formula & space group & case & method & remark & result & expt. \\
\hline
IrTeBr & C2/m & - & HSE06 & - & theoretical band gap 1.69 eV & - \\
Hf$_{2}$BSe MAX phase & - & - & r2SCAN & - & net magnetic moment 0.00 μB per atom & - \\
CsCoScSe3 & Cmcm & transition: Néel & r2SCAN linear response, mean field & - & mean-field Néel temperature by linear response 219 K & - \\
Na$_{3}$O$_{2}$H$_{2}$Br & P2$_{1}$/m & - & PBE & - & density 1.88 g/cm³; cohesive energy 3.29 eV/atom & - \\
CrRb$_{4}$AsP$_{2}$ & I4/m & - & r2SCAN+rVV10 & - & largest atomic moment 2.62 μB; magnetisation 0.09 T; size of the spin polarisation at Fermi level 100 %; lead of parallel spins over the best other order 27.5 meV per magnetic atom & - \\
AlLiSi$_{2}$O$_{6}$ & P2$_{1}$2$_{1}$2 & temperature: 1200 & PET-MAD corrected by r2SCAN, by heating in classical dynamics & - & temperature of its mean structure's first change of symmetry in dynamics under a potential corrected by DFT 188 K & - \\
NiFeP & P-62m & - & PBE & - & largest atomic moment 1.57 μB; magnetisation 0.00 T; size of the spin polarisation at Fermi level 0.0 %; lead of parallel spins over the best other order -7 meV per magnetic atom & - \\
Al$_{2}$Ni$_{3}$Mn & P-3m1 & - & r2SCAN & - & largest atomic moment 3.61 μB; magnetisation 0.00 T; size of the spin polarisation at Fermi level 0.0 %; lead of parallel spins over the best other order -13 meV per magnetic atom & - \\
Ga$_{6}$FeY$_{2}$ & Fm-3m & transition: Curie & PBE linear response, mean field & - & mean-field Curie temperature by linear response 232 K & - \\
Mn$_{2}$RbF$_{6}$ & R-3m & - & r2SCAN+U & - & largest atomic moment 4.01 μB; magnetisation 0.72 T; size of the spin polarisation at Fermi level 100 %; lead of parallel spins over the best other order 24 meV per magnetic atom & - \\
LiBiW2O8 & I-4 & - & HSE06 & - & theoretical least direct gap 4.78 eV; theoretical band gap with spin-orbit coupling 3.69 eV; density 7.63 g/cm³; energy above competing phases 46 meV/atom & - \\
AlPb$_{2}$Br$_{7}$ & P1 & - & r2SCAN & - & net magnetic moment 0.00 μB per atom & - \\
SnMgCs$_{2}$ & P3$_{1}$21 & - & r2SCAN & - & density 3.43 g/cm³; energy above competing phases 80 meV/atom; cohesive energy 1.76 eV/atom & - \\
Rb3La(O2)3 & P-62m & - & HSE06 & - & theoretical band gap 3.64 eV & - \\
Co$_{5}$CeP$_{3}$ & Cmcm & - & PBE & - & net magnetic moment 0.00 μB per atom & - \\
Sr3Al2N4 & Pnna & - & HSE06 & - & formation energy -1.04 eV per atom & - \\
MoHfO$_{5}$ & C2/c & - & PBE & - & net magnetic moment 0.00 μB per atom & - \\
Co$_{4}$K$_{3}$O$_{8}$ & P-4 & - & r2SCAN+U & - & density 3.33 g/cm³ & - \\
Ga$_{5}$AgGd$_{3}$ & P-62m & - & r2SCAN & - & formation energy -0.64 eV per atom & - \\
rocksalt YN & - & - & HSE06 & - & net magnetic moment 0.00 μB per atom & - \\
CuLuSrSe$_{3}$ & Cmcm & - & HSE06 & - & theoretical least direct gap 2.22 eV; density 6.50 g/cm³; energy above competing phases -42 meV/atom & - \\
NiCrSi & Cmcm & - & r2SCAN & - & volume 11.9 Å³ per atom & - \\
LuNd$_{4}$Li$_{5}$Se$_{2}$S$_{8}$ & P1 & - & HSE06 & 4f levels left out & theoretical least direct gap 3.32 eV; theoretical band gap with spin-orbit coupling 3.18 eV & - \\
ZrLuN$_{2}$ & R-3m & - & r2SCAN & - & volume 12.5 Å³ per atom & - \\
Cr$_{4}$ZnCdSe$_{8}$ & F-43m & - & r2SCAN & - & density 5.55 g/cm³; energy above competing phases 6 meV/atom; cohesive energy 3.47 eV/atom & - \\
tetragonal CrB & - & treated as non-magnetic & r2SCAN & - & bulk modulus 322 GPa & CrB (Cmcm): bulk modulus 269 GPa (powder, X-ray diffraction under hydrostatic compression) \\
Fe$_{2}$CuSr$_{3}$O$_{8}$ & Pmmm & - & r2SCAN & - & largest atomic moment 3.21 μB; magnetisation 0.00 T; size of the spin polarisation at Fermi level 0.0 %; lead of parallel spins over the best other order -6 meV per magnetic atom & - \\
Ru$_{2}$CaB$_{2}$ & Fddd & - & r2SCAN & - & volume 14.5 Å³ per atom & - \\
AlB2-type Ga$_{2}$Ca & P6/mmm & - & r2SCAN & - & formation energy -0.58 eV per atom & Ga2Ca (P63/mmc): formation enthalpy -116 kJ/mol (give or take 0.05, at 298 K, by liquid-gallium solution calorimetry) \\
KMn2O3(OH) & P-1 & - & r2SCAN+U+rVV10 & - & net magnetic moment 0.00 μB per atom & - \\
O1-NiO$_{2}$ & - & - & r2SCAN & - & theoretical least direct gap 1.66 eV & - \\
Li$_5$CuFeCl$_8$ & Immm & - & r2SCAN+U & - & volume 17.6 Å³ per atom & - \\